First-principles data

ordered W₀.₅Mo₀.₅Ru₃ in P6̄m2, #187 was studied in PBEsol, where its mean atomic volume equals 13.8 Å³ per atom.
Within r²SCAN+D3(BJ), Sn2Pt2S7Se in Cm (+3% uniaxial strain along [100], other dimensions held) is found to have an average distance from each atom to its closest neighbor of 2.458 Å, a minimum first-shell coordination distance d_min of Pt of 2.390 Å and a first-shell Pt bond distance (max.) of 2.497 Å.
Experimentally, ZnS (F-43m) has a highest zone-centre phonon of 277 cm⁻¹ (Raman scattering at room temperature). zinc-blende ZnS in F4̄3m, #216 was studied in Stillinger-Weber (force field) (remark: without LO-TO splitting), where its maximum zone-center phonon frequency (no LO-TO splitting) equals 473 cm^-1.
YPbPS in P4/mmm, #123 (-4.5% biaxial strain in the (001) plane) was studied in PBE, where its min. optical phonon freq. at Γ (imag. as negative) equals 61.06 cm^-1.
In the lab, HfO2 (P21/c) at ambient pressure shows a volume of 11.53 Å³/atom (diffraction). Within PBE, HfO2 in P42/nmc (at 2 GPa) is found to have a mean atomic volume of 11.1 Å³ per atom.
Within GFN1-xTB (tight binding), ordered W₀.₂₅Mo₀.₇₅SSe in P3m1, #156 (+1% biaxial strain in the (0001) plane) (remark: doubtful: it relaxed to a cell whose proportions differ from the given one's by over 8%) is found to have a harmonic average of the effective mass of holes over crystal directions of 1.222 m_e, an E_strain of 2.047 meV per atom and a mean in-plane normal stress in the tension-positive convention of 1.748 GPa.
Within HSE06@PBE, a two-dimensional crystal of Bi₂Se₂Te (-2% biaxial strain in its plane) is found to have a calculated direct band gap of 1.810 eV.
Within rVV10, Au₅HI₄ in I4/mmm, #139 is found to have a mean atomic volume of 31.9 Å³ per atom.
Within PBEsol, BaMgSeTe in R3m, #160 is found to have a mean atomic volume of 30.1 Å³ per atom.
Within PBE, the Lu-Mn-Sn compound LuMn₅Sn in Pnma, #62 is found to have a magnetic moment of 0.37 Bohr magnetons per atom.
Within LDA, K3Cu3As2 in R-3m (+3% biaxial strain in the (0001) plane) (remark: doubtful) is found to have a harmonic average of the effective mass of holes over crystal directions of 0.886 m_e.
Within SCAN, SbO₂ (antimony dioxide) in Fm3̄m, #225 (remark: doubtful: it includes the strain energy of another functional's geometry) is found to have an energy per atom referenced to the C2/c structure of 497.1 meV per atom.
Within PBE, RuRh in C2/m is found to have an electronic DOS in a window of about ±0.2 eV centered on the Fermi energy of 1.135 states/eV per atom and a mean Fermi velocity ⟨v_F⟩ of 5.111 10⁵ m/s.
Within PBEsol, Na₂PF in P3, #143 (-1.5% uniaxial strain along [0001]) is found to have a calculated bandgap energy of 0.00 eV.
Within PBEsol, K2NiF4-type dicalcium germanate (at 5 GPa) is found to have a relative volume variation of -3.121 %.
perovskite lanthanum lutetium oxide (at 4 GPa) was studied in PBEsol, where its enthalpy relative to the R3̄c phase equals -52.29 meV per atom.
Within PBE, the V-In-Ga compound V₃InGa₂ in Pbcm, #57 is found to have a unit-cell edge length a of 8.732 Å, a cell parameter along the b axis of 8.199 Å and a unit-cell parameter c of 5.240 Å.
In the lab, Al1.5Ga0.5O3 (alloy, R-3c) shows a band gap of 7.88 eV (film, XPS energy-loss onset). ordered Al₁.₅Ga₀.₅O₃ in R3, #146 (at 12 GPa) was studied in GW (G₀W₀@PBE), where its calculated bandgap energy equals 7.99 eV.
Co4Ni4Si3Ge in Pm (+1% uniaxial strain along [010]) was studied in PBE, where its unit-cell edge length a equals 4.996 Å, its cell parameter along the b axis equals 3.769 Å, its unit-cell parameter c equals 7.075 Å, its density equals 7.820 g/cm^3, its average distance from each atom to its closest neighbor equals 2.323 Å and its minimum first-shell coordination distance d_min of Si equals 2.255 Å.
Within r2SCAN, eta2-AlCu in C2/m (+4.5% uniaxial strain along [001]) is found to have an electronic DOS in a window of about ±0.2 eV centered on the Fermi energy of 0.203 states/eV per atom, an E_strain of 13.72 meV per atom and a longitudinal stress in uniaxial tension (+) or compression (−) of 7.079 GPa.
Within PBEsol, ordered Ga₀.₈Al₀.₂As in Imm2, #44 (-2.25% uniaxial strain along [100]) is found to have a mean atomic volume of 22.7 Å³ per atom.
NbTaTi2Si4 in Pmmm was studied in PBEsol, where its formation energy per atom equals -0.51 eV atom⁻¹.
In experiments on NiO (Fm-3m), the band gap is 4.3 eV (rocksalt (cubic)). rock-salt nickelous oxide was studied in SCAN (remark: not the ground state), where its calculated bandgap energy equals 0.82 eV.
InAlSb2 in P3m1 (on the lattice of GaAlSb2) was studied in PBEsol, where its min. optical phonon freq. at Γ (imag. as negative) equals 17.30 cm^-1.
AgAuS (silver gold sulfide) in Cmcm, #63 (+1.5% biaxial strain in the (001) plane) was studied in PBE0@PBE, where its calculated direct band gap equals 1.943 eV.
Within r²SCAN+rVV10, TiTaGeSi₃ in C222, #21 (remark: doubtful: it includes the strain energy of another functional's geometry) is found to have a formation energy per atom of -0.44 eV atom⁻¹.
Sn2Si3Ge5 in I-4m2 (+2.4% biaxial strain in the (001) plane) was studied in rSCAN, where its mean in-plane normal stress in the tension-positive convention equals 2.861 GPa.
Within PBEsol, MgZn₃SnO₆ (magnesium zinc tin oxide) in R3m, #160 (+1% uniaxial strain along [1-100], other dimensions held) is found to have a calculated direct band gap of 0.253 eV.
ordered Sn₀.₂₅Ge₀.₇₅Te in Cm, #8 (-1.5% biaxial strain in the (001) plane, other dimensions held) was studied in r2SCAN, where its m_e* equals 0.18 m_e.
Within GW (G₀W₀@LDA), cubic SrZrO3 in Pm-3m is found to have a calculated bandgap energy of 5.06 eV.
Ba₃ZrTi₂O₉ (barium zirconium titanium oxide) in Pmm2, #25 (-1% uniaxial strain along [001]) was studied in r2SCAN, where its m_e* equals 0.82 m_e.
Experiment gives unstrained PbTiO3 (P4mm) a volume of 12.66 Å³/atom (90 K, diffraction). Within PW91, tetragonal PbTiO3 in P4mm (-1.6% uniaxial strain along [001]) is found to have a mean atomic volume of 13.9 Å³ per atom.